Computed values

We ran PBE0@PBE on the (11-20) surface plane of AlIn2P2As (space group P3m1) (8.3 Å thick film) and found that its computed lowest direct bandgap is 2.691 eV.
When SnSi (space group F-43m) is calculated with DFT-PBEsol, the lattice parameter a is 5.992 Å.
When the (100) surface plane of Pd2SrP2 (space group I4/mmm) (4.2 Å thick film) is calculated with DFT-PBEsol, the work function Φ is 3.59 eV.
When the (010) surface plane of ordered Zr0.5Ti0.5N (space group C2/m) (14.0 Å thick film) is calculated with DFT-PBEsol, the electronic density of states near the Fermi level (within about 0.2 eV) is 0.389 states/eV per atom.
When Sb substituting for Sn in SnSi3 (space group P-4m2) (1 in 8) is calculated with DFT (r2SCAN), the lattice parameter a is 4.025 Å, the unit-cell edge length c is 5.761 Å, the ⟨d⟩ from the doped site to its 4 NNs is 2.594 Å and the relative change in volume per atom is -0.247 %.
When NbScSi2 (space group Pmn21) is calculated with DFT (LDA) (remark: doubtful: it includes the strain energy of another functional's geometry), the heat of formation is -0.80 eV atom⁻¹.
When the (001) surface of WGe2 (space group I4/mmm) (8.3 Å film) is calculated with DFT-PBE, the work function Φ is 4.53 eV.
We ran SCAN on a (110) thin film of barium chloride (~10 Å thick, outermost Ba replaced by Pb) and found that its computed energy band gap is 3.88 eV.
When SnSi5 (space group P21/m) is calculated with PET-MAD-S 1.6 (machine-learned potential), the VRH shear modulus G is 46.20 GPa, the VRH Young's modulus is 115.5 GPa, the ω_max(Γ) of the simulation cell is 496.9 cm^-1, the Poisson's ratio (Voigt–Reuss–Hill average) is 0.250, the calculated Vickers hardness (empirical relation) is 6.977 GPa and the polycrystalline longitudinal elastic wave velocity vl is 6.569 km s⁻¹.
When hexagonal nickel antimonide is calculated with DFT-PBEsol, the electronic density of states near the Fermi level (within about 0.2 eV) is 0.549 states/eV per atom and the mean Fermi velocity ⟨vF⟩ is 5.907 10⁵ m/s.
When a neutral Re-on-W antisite in W3Re (space group Pm-3n) (32-atom cell, Re-rich) is calculated with DFT-PBEsol, the ΔEf is 0.21 eV.
We ran DFT (r2SCAN) on GeCSi6 (space group Cm) and found that its mean bond length at the Ge site for 4-fold coordination is 2.321 Å and its mean bond length at the C site for 4-fold coordination is 2.034 Å.
When the (010) surface plane of aluminum tantalate (space group Pbcn) (16.9 Å thick film) is calculated with DFT-PBEsol, the computed lowest direct bandgap is 3.320 eV.
When the (11-20) surface of Cd3SeTe2 (space group P3m1) (8.9 Å film) is calculated with DFT-PBE, the ionization potential (IP) is 5.28 eV.
We ran DFT-PBE on neutral antisite Al on the In sublattice (Al_In) in ordered InGa0.5Al0.5O3 (space group P-6m2) (30 atoms per supercell, pure elements as reference) and found that its ΔEf is -2.94 eV.
We ran DFT-PBE on the (110) surface plane of CuNiTi (space group I4mm) (11.1 Å thick film) and found that its mean NN distance is 2.488 Å, its film thickness measured between the outermost atomic centers is 8.910 Å and its closest atom–atom distance is 2.395 Å.
We ran DFT-PBEsol on the (10-10) surface plane of NiAs-type vanadium phosphide (space group P63/mmc) (5.3 Å thick film) and found that its surface energy σ is 1.87 J m⁻².
We ran DFT (r2SCAN) on STO (space group P4mm) and found that its computed largest gap near EF is 2.252 eV and its computed E_LUMO − E_HOMO is 2.252 eV. Experimentally, SrTiO3 (perovskite, Pm-3m) has a band gap of 3.25 eV (indirect).
When the (0001) surface plane of Pt2Si3 (space group P63/mmc) (18.0 Å thick film) is calculated with PW91 (remark: doubtful: it includes the strain energy of another functional's geometry), the surface energy σ is 1.10 J m⁻².
When an atomically thin sheet of boron nitride (space group P-6m2) (1 ML) is calculated with GLLB-SC, the computed lowest direct bandgap is 7.875 eV. In the lab, BN (hexagonal (h-BN), P63/mmc) shows a smallest direct gap of 6.4 eV (film, 300 K, photocurrent spectroscopy).
We ran PBE+D3 on the (11-20) surface of InGaP2 (space group P3m1) (8.0 Å film) and found that its CBM depth below vacuum is 3.73 eV.
When Se incorporated on the P sublattice (Se_P) (8-fold site) in Sr3P4 (space group Cc) (sublattice concentration 1/16) is calculated with SevenNet-0 (machine-learned potential), the ΔE_sub is -0.38 eV.
When indium (space group I4/mmm) is calculated with MS2, the electronic density of states near the Fermi level (within about 0.2 eV) is 0.458 states/eV per atom and the mean Fermi velocity ⟨vF⟩ is 14.94 10⁵ m/s.
When the (010) surface of CuInTe2 (space group C2/m) (4.1 Å film) is calculated with DFT-PBE, the ionization potential (IP) is 5.27 eV.
We ran DFT (r2SCAN) on a sheet of MnP2SnSeS5 (remark: doubtful) and found that its CBM depth below vacuum is 4.04 eV.
We ran DFT-PBE on the (010) surface of Ta2O5 (space group Cmmm) (13.1 Å film) and found that its CBM depth below vacuum is 4.64 eV. In experiments on Ta2O5 (phase not stated), the electron affinity is 3.2 eV.
We ran DFT (LDA) on the (110) surface plane of rock-salt barium sulfide (4.4 Å thick film) and found that its surface energy σ is 0.65 J m⁻².
We ran RPBE on the (100) surface plane of tetragonal zirconium dioxide (3.6 Å thick film) and found that its CBM depth below vacuum is 2.70 eV. Experiment gives ZrO2 (phase not stated) an electron affinity of 2.4 eV.
When an atomically thin sheet of 2H-WSSe (space group P63mc) (2 layers thick) is calculated with HSE06@PBE, the computed energy band gap is 1.57 eV. In the lab, WSSe (P3m1) shows an optical gap of 1.9 eV (film, 1 layer, 0 K, photoluminescence).
We ran SCAN on the (11-20) surface of Al2GaAs3 (space group P3m1) (8.0 Å film) and found that its CBM depth below vacuum is 4.17 eV.
When Co incorporated on the Li sublattice (Co_Li) in lithium barium fluoride (space group Pm-3m) (sublattice concentration 1/8) is calculated with DFT-PBEsol, the lattice parameter a is 3.975 Å, the ⟨d⟩ from the doped site to its 6 NNs is 2.089 Å and the relative change in volume per atom is 1.552 %.
We ran DFT-PBE on the (100) surface plane of Ag2BaAs2 (space group I4/mmm) (9.0 Å thick film) and found that its work function Φ is 3.09 eV.